First-principles data

MS0 run on DyCuNiGe2 (space group I-4m2) finished: net spin moment = 0.97 μB/atom
DFT-PBEsol run on Mn3ZnGe2 (space group P6/mmm) (remark: doubtful) finished: net spin moment = 0.80 μB/atom
BEEF-vdW run on BaCaFeN2 (space group C2/m) finished: net spin moment = 0.40 μB/atom
TPSS run on MnGa2Se4 (space group I-4), +1% uniaxial strain along [001], other dimensions held finished: net spin moment = 0.71 μB/atom
DFT-PBEsol run on Fe2Ru2Pt4Ni5 (space group Cm) finished: net spin moment = 0.66 μB/atom
WC run on Ce2AgAuGe2 (space group P3m1) finished: net spin moment = 0.33 μB/atom
AM05 run on Co3Al4 (space group I4/mmm) finished: net spin moment = 0.38 μB/atom
DFT-r2SCAN run on D019 Fe3Ga, ↑↑ spin arrangement finished: net spin moment = 1.84 μB/atom
DFT-r2SCAN run on TaTiCo10 (space group Pmmm) (remark: doubtful) finished: net spin moment = 1.12 μB/atom
DFT-HSE06 run on Mn2CuAl5 (space group Amm2) finished: net spin moment = 0.70 μB/atom
DFT-HSE06 run on Fe3Sn (space group P63/mmc), +1% uniaxial strain along [1-100], other dimensions held finished: net spin moment = 2.10 μB/atom [experiment: Fe3Sn (P63/mmc): net moment 1.7 μB/atom (at 2 K, by SQUID magnetometry, on a single crystal)]
DFT-HSE06 run on CoNi (space group C2/m) finished: net spin moment = 1.39 μB/atom [experiment: CoNi (alloy, Fm-3m): saturation moment per atom 1.235 μB (magnetic induction)]
DFT (LDA) run on CoNiInSb (space group Pmma), (100)-plane biaxial strain: -3% finished: net spin moment = 0.00 μB/atom
DFT-PBEsol run on Co7Ni2Cu (space group P3m1), -3.6% uniaxial deformation along [0001], cell otherwise fixed finished: net spin moment = 1.20 μB/atom
DFT-PBEsol run on LaFeO3 (space group P4/mbm) finished: net spin moment = 0.57 μB/atom [experiment: LaFeO3 (orthorhombic perovskite, Pnma): saturation moment per atom 0.0088 μB (single crystal, in a saturating field, weak ferromagnetic moment of canted antiferromagnet)]
DFT-r2SCAN run on Sc3FeO6 (space group Cmc21) (remark: not the ground state) finished: net spin moment = 0.50 μB/atom